Compound & Space group & System & Functional & Computed smallest direct gap [eV] & lab value \\
\hline
ordered Sc0.5In0.5N & #166 & under biaxial strain of -2.4% in the (10-10) plane & DFT-r2SCAN & 3.257 & - \\
B1 SrTe & - & uniaxially strained by -2% along [001] & HSE06@PBE & 3.168 & unstrained SrTe (Fm-3m): smallest direct gap 3.6 eV (optical spectroscopy) \\
rock-salt PbSe & #225 & - & B3PW91 & 1.131 & smallest direct gap 0.29 eV (rocksalt, 300 K) \\
wurtzite AlP & #186 & - & r²SCANh & 3.452 & AlP (F-43m): smallest direct gap 3.6 eV (298 K) \\
wurtzite ZnS & - & +1.6% biaxial (0001) strain at constant perpendicular cell length & HSE03 & 3.210 & unstrained ZnS (2H, P63mc): band gap 3.91 eV (2 K, gap at Gamma) \\
ordered Ga0.5Al0.5N & #123 & at 10 GPa & HSE06@PBE & 3.823 & - \\
CdTe & - & uniaxially strained by +0.8% along [110] & r²SCAN+D3(BJ) & 1.181 & unstrained CdTe (cubic, F-43m): band gap 1.45 eV \\
GaAl2P2As & P3m1 & +3% biaxial strain in the (0001) plane & PBE0 & 2.478 & - \\
Cs2GeCl6 & #225 & - & HSE06@PBE & 3.511 & - \\
layered RhLiO2 & #166 & uniaxially strained by +0.8% along [11-20] & DFT-PBE & 1.473 & - \\
ZnO & #216 & uniaxially strained by -2% along [001] & DFT (LDA) & 0.650 & unstrained ZnO (zinc blende, F-43m): band gap 3.27 eV \\
BaO & #225 & same cell size and shape as SrO & B3LYP & 2.743 & unstrained BaO (NaCl type, Fm-3m): smallest direct gap 3.98 eV (single crystal, 2 K, direct gap at X point) \\
hexagonal La2O2S & #164 & under biaxial strain of +1.6% in the (0001) plane & HSE06@PBE & 4.869 & - \\
TaInSr2O6 & #87 & - & DFT-PBEsol & 4.260 & TaInSr2O6 (P21/c): band gap 3.84 eV (powder, diffuse reflectance) \\
tetragonal TiPbO3 & #99 & at 10 GPa & DFT (LDA) & 1.507 & - \\
CdCl2 & R-3m & +1.6% uniaxial strain along [11-20] & PBE+D3(BJ) & 3.555 & unstrained CdCl2 (R-3m): band gap 6.4 eV (single crystal, near-normal-incidence reflectance) \\
cristobalite-like BPO4 & - & - & BLYP & 7.519 & - \\
GaSb & - & at 2 GPa & B3PW91 & 1.343 & GaSb (zincblende, F-43m) at ambient pressure: band gap 0.81 eV (4 K) \\
ordered Mg0.5Zn0.5O & #156 & uniaxial [0001] strain of +4.5%, laterally clamped & HSE06@PBE & 3.369 & Mg0.5Zn0.5O (alloy, P63mc): band gap 4.5 eV (film) \\
hexagonal Na3Sb & P63/mmc & - & HSE06@PBE & 1.008 & band gap 1.1 eV (α) \\
YNaCs2Br6 & #225 & same cell size and shape as Cs2NaYCl6 & DFT (LDA) & 4.058 & - \\
AlBN2 & #6 & shear strain of +3.6% between the [010] and [100] directions & GW (G₀W₀@PBE) & 4.574 & - \\
zinc-blende GaAs & F-43m & -2.4% uniaxial strain along [110] & GW (G₀W₀@PBE) & 1.279 & unstrained GaAs (sphalerite, F-43m): band gap 1.42 eV (298 K) \\
alpha-NaN3 & - & - & DFT-PBEsol & 4.344 & - \\